DFT results

Crystal; Symmetry; Functional; Modulus of rigidity (G) [GPa]; Elastic modulus (E) [GPa]; Poisson's coefficient ν; Density [g/cm^3]; Bulk modulus B [GPa]; AU; observed
ZrTa2Nb3; P4/mmm, tetragonal; DFT (r2SCAN); 38.2; 106; 0.39; 10.8; 155; 0.28; -
FeNi4Pt3; Immm; DFT (r2SCAN); 96.3; 253; 0.31; 14.3; 227; 0.50; -
Ag5In; C2/m, monoclinic; DFT (r2SCAN); 25.4; 70.2; 0.38; 10.1; 97.0; 2.2; -
NbW2; P-3m1, trigonal; DFT (r2SCAN); 110; 292; 0.32; 15.5; 269; 0.19; -
C12H12F4O8Zn; P-1; r2SCAN+rVV10; 9.8; 24.6; 0.26; 2.00; 14.9; 3.7; -
Rb2AgBr3; Pnma, orthorhombic; r2SCAN+rVV10; 7.9; 20.7; 0.31; 4.24; 18.1; 0.43; bulk modulus = 17.5 GPa (single crystal, 293 K, single-crystal X-ray diffraction in a diamond anvil cell)
BaIrPtGe2; I-4m2, tetragonal; DFT (r2SCAN); 43.0; 109; 0.27; 10.1; 72.8; 0.88; -
CaNiCu; Imma, orthorhombic; DFT (r2SCAN); 36.8; 96.9; 0.32; 5.67; 87.7; 0.28; -
AuIn5Se8; F-43m; r2SCAN+rVV10; 15.8; 43.8; 0.39; 6.39; 65.8; 3.1; -
Sc4BiSbSe2; P2/m, monoclinic; DFT (r2SCAN); 45.8; 114; 0.25; 5.98; 74.7; 0.76; -
CrMnFeGe; F-43m; DFT (r2SCAN); 64.2; 166; 0.30; 7.74; 136; 3.7; -
ScIr2Ga; P4/mmm, tetragonal; DFT (r2SCAN); 75.9; 203; 0.34; 13.8; 207; 1.4; -
La3Ru2B2N3; I4/mmm, tetragonal; DFT (r2SCAN); 66.0; 175; 0.33; 7.60; 167; 0.29; -
NiSb3(PO4)6; R3, rhombohedral; r2SCAN+U; 48.4; 119; 0.23; 3.76; 72.3; 0.32; -
ScIr7; Fm-3m; DFT (r2SCAN); 201; 499; 0.24; 19.9; 323; 0.26; -
Sr2GaAlS5; Cmc21, orthorhombic; DFT (r2SCAN); 28.2; 71.8; 0.27; 3.59; 51.3; 0.99; -
C10H20Cl2CuN4O10; P-1, triclinic; r2SCAN+rVV10; 8.0; 21.3; 0.33; 1.90; 17.7; 3.0; -
W3NiB3; Cmcm, orthorhombic; DFT (r2SCAN); 214; 535; 0.25; 14.8; 352; 0.14; -
IrIn2Sn; Cmcm, orthorhombic; DFT (r2SCAN); 35.4; 95.1; 0.34; 10.6; 97.5; 1.0; -
Mn2GeSe4; I-4, tetragonal; r2SCAN+rVV10; 18.0; 46.8; 0.30; 4.80; 38.5; 1.1; Mn2GeSe4 (orthorhombic): density = 5.062 g/cm³ (X-ray density from lattice parameters)
Ba3Bi2MgO9; P-3m1, trigonal; DFT (r2SCAN); 75.3; 186; 0.23; 7.47; 116; 0.04; -
Ti4MoC4N; R-3m, rhombohedral; DFT (r2SCAN); 208; 503; 0.21; 5.79; 289; 0.03; -
Zr6PdZn5; Immm, orthorhombic; DFT (r2SCAN); 37.0; 100; 0.36; 7.35; 117; 1.6; -
Ba2UO2(PO4)2; P-1; DFT (r2SCAN); 20.6; 53.9; 0.31; 5.12; 39.6; 2.4; -